Computed values

GGA-PBE run on scandium indium aluminum oxide Sc2InAlO6 [R3, No. 146] finished: hole mass (harmonic mean over directions) = 1.671 m_e
r²SCAN run on antifluorite Mg2Sn [Fm-3m, No. 225], at 4.5 GPa finished: mean electron mass = 0.23 m_e; vs expt.: Mg2Sn (Fm-3m) at ambient pressure: electron mass = 1.2 m_e (density-of-states mass)
LDA run on indium selenide InSe [P63/mmc, No. 194] finished: computed band gap = 0.00 eV; vs expt.: InSe (phase not stated): band gap = 1.2 eV (direct, bulk)
GGA-PBEsol run on rubidium lithium tantalum oxide RbLiTa2O6 [R32, No. 155], on the lattice of KLiTa2O6 finished: hole mass (harmonic mean over directions) = 1.806 m_e
GFN1-xTB (tight binding) run on Si2CGe [P-4m2, No. 115], -1% biaxial strain in the (001) plane finished: computed band gap = 0.00 eV
r²SCAN run on marcasite RuP2 finished: elastic Debye temperature = 668.9 K
GGA-PBEsol run on HfSiO4 [F-43m, No. 216] finished: static permittivity = 3.8; vs expt.: HfSiO4 (amorphous): static permittivity = 11
r²SCAN run on GeSi7 [Pm, No. 6], +2.4% uniaxial strain along [001] finished: lowest optical phonon at the zone centre (negative if imaginary) = 91.92 cm⁻¹
GGA-PBE run on Al4TeSeS2 [Fmm2, No. 42] finished: density of states within about 0.2 eV of the Fermi level = 0.095 states/eV per atom
RPBE run on CrSiTe3, sheet finished: net moment = 0.60 μB/atom
PET-OMat-S (machine-learned potential) run on Mo3ZrNb2N6 [P3m1] finished: energy of formation = -0.70 eV/atom
r²SCAN run on K4HI3 [P4/mmm, No. 123] (remark: doubtful: it includes the strain energy of another functional's geometry) finished: energy of formation = -1.39 eV/atom
GGA-PBEsol run on Hf2Ge3O10 [C2/m, No. 12] finished: mean distance from the Ge site to its 8 nearest neighbours = 2.213 Å
r²SCAN+rVV10 run on TlF [Fm-3m] finished: mean electron mass = 0.27 m_e
GGA-PBE run on ScInGa2O6 [R3], +3% biaxial strain in the (0001) plane finished: lattice constant a = 5.438 Å, lattice constant c = 13.69 Å, density = 5.616 g/cm³, mean distance to the nearest neighbour = 2.019 Å, shortest distance from Ga to its first shell of neighbours = 1.983 Å, longest distance from Ga to its first shell of neighbours = 2.193 Å
PBE+D3(BJ) run on ZrSSe [P3m1, No. 156] finished: hole mass (harmonic mean over directions) = 0.319 m_e, shear modulus (Hill average) = 27.49 GPa, Young's modulus (Hill average) = 66.75 GPa, elastic constant C11 = 125.3 GPa, elastic constant C12 = 25.32 GPa
HSE run on Al4Se3S [P3m1, No. 156] finished: computed smallest direct gap = 3.159 eV
r²SCAN+SOC run on MoSiC2 [P3m1, No. 156] (remark: doubtful: the average over energy may be far from the value at the Fermi level itself, and can even change the other way) finished: density of states within about 0.2 eV of the Fermi level = 0.284 states/eV per atom
PET-OMAD-S (machine-learned potential) run on potassium sodium chloride KNaCl2 [R-3m, No. 166] finished: volume = 26.0 Å³/atom
rVV10 run on RhCo [P-6m2], +1% biaxial strain in the (11-20) plane finished: volume = 13.3 Å³/atom
GGA-PBEsol run on half-Heusler MgAgSb, +2.4% biaxial strain in the (001) plane, other dimensions held finished: lowest optical phonon at the zone centre (negative if imaginary) = 121.4 cm⁻¹
PET-OMAD-S+D3(BJ) (machine-learned potential) run on aluminum vanadium selenide AlVSe4 [I-4, No. 82] finished: shear modulus (Hill average) = 14.92 GPa, Young's modulus (Hill average) = 38.58 GPa, elastic constant C11 = 45.74 GPa, elastic constant C12 = 18.19 GPa, elastic constant C13 = 25.70 GPa, elastic constant C33 = 51.66 GPa
SCAN run on LaPd5 [P6/mmm], +1.5% biaxial strain in the (0001) plane finished: volume = 18.5 Å³/atom; vs expt.: unstrained LaPd5 (P6/mmm): volume = 17.97 Å³/atom (diffraction)
r²SCAN+SOC run on MgCu2-type LaAl2 finished: density of states within about 0.2 eV of the Fermi level = 0.582 states/eV per atom
GGA-PBEsol run on Mg2SbCl [R3m] finished: volume = 25.3 Å³/atom
LAK run on CdZnSeTe [P3m1], +0.75% biaxial strain in the (11-20) plane finished: computed band gap = 1.32 eV
PBE+D3(BJ) run on InSn [P63/mmc], +0.5% biaxial strain in the (11-20) plane finished: lowest optical phonon at the zone centre (negative if imaginary) = 71.69 cm⁻¹
GGA-PBE run on GaAlNSb [P3m1], on the lattice of InAlNSb finished: mean distance to the nearest neighbour = 2.190 Å, mean distance from the Ga site to its 3 nearest neighbours = 2.326 Å
BLYP run on platinum palladium silicide PtPdSi [F-43m, No. 216], +3% biaxial strain in the (001) plane, other dimensions held finished: computed band gap = 0.00 eV
GGA-PBE run on Mo5Ag [P2/m], +1% uniaxial strain along [001] finished: longest distance from Ag to its first shell of neighbours = 3.367 Å, mean transverse strain = -0.354 %
CHGNet 0.3.0 (machine-learned potential) run on TiBiFe2O6 [R3], -3% biaxial strain in the (11-20) plane, other dimensions held finished: energy relative to the unstrained cell = 17.42 meV/atom, mean in-plane stress, positive in tension = -7.816 GPa
GGA-PBE run on CaF2-type CoSi2 finished: density of states at the Fermi level = 0.353 states/eV per atom, mean Fermi velocity = 7.373 10⁵ m/s